Formation energy: calculated and measured

hexagonal LaCl3 (P63/m)
- calculated, DFT-LDA: -2.677 eV/atom
- calculated, GGA-PBE: -2.473 eV/atom
- calculated, r2SCAN meta-GGA: -2.795 eV/atom
- measured: -263.6 kcal/mol, or -2.858 eV/atom (formation enthalpy, 298 K)

NiSeO3·2H2O (P21/c)
- calculated, r2SCAN+U: -1.107 eV/atom
- measured: -275 kcal/mol for NiSeO3(H2O)2, or -1.084 eV/atom (formation enthalpy, 298 K, crystalline form)
- measured: -1109.3 kJ/mol for NiSeO3(H2O)2, or -1.0452 eV/atom (formation enthalpy, 298.15 K, crystalline, solution calorimetry)

gamma2-Mn5Al8 (R3m)
- calculated, GGA-PBEsol: -0.21 eV/atom
- calculated, SevenNet-0 (machine-learned potential): -0.225 eV/atom
- calculated, r2SCAN meta-GGA: -0.18 eV/atom
- measured: -40.8 kcal/mol, or -0.136 eV/atom (formation enthalpy, 298 K)

alpha-P4S7
- calculated, r2SCAN+rVV10: -0.223 eV/atom
- measured: -323.3 kJ/mol, or -0.3046 eV/atom (formation enthalpy, 298 K)
- measured: -257.4 kJ/mol, or -0.2425 eV/atom (formation enthalpy, 298 K)

chalcopyrite CuInSe2
- calculated, DFT-LDA: -0.401 eV/atom
- calculated, PBE0: -0.609 eV/atom
- calculated, r2SCAN meta-GGA: -0.559 eV/atom
- measured: -200 kJ/mol, or -0.52 eV/atom (formation enthalpy)

CuN3 (I41/amd)
- calculated, r2SCAN+rVV10: 0.563 eV/atom
- calculated, r2SCAN meta-GGA: 0.603 eV/atom
- calculated, HSE06+D3: 0.659 eV/atom
- measured: 281 kJ/mol, or 0.728 eV per atom (formation enthalpy)

CeIn3 (Pm-3m)
- calculated, GGA-PBE: -0.42 eV/atom
- calculated, r2SCAN meta-GGA: -0.538 eV/atom
- calculated, HSE06 hybrid DFT: -0.599 eV/atom
- measured: -47.88 kcal/mol, or -0.5191 eV/atom (formation enthalpy, AuCu3 type, 298 K, DTA)

LiHF2 (R-3m)
- calculated, GGA-PBEsol: -2.379 eV/atom
- calculated, GGA-PBE: -2.328 eV/atom
- calculated, HSE06 hybrid DFT: -2.418 eV/atom
- measured: -225.22 kcal/mol, or -2.4416 eV/atom (formation enthalpy, 298 K)
- measured: -938.05 kJ/mol, or -2.4306 eV/atom (formation enthalpy)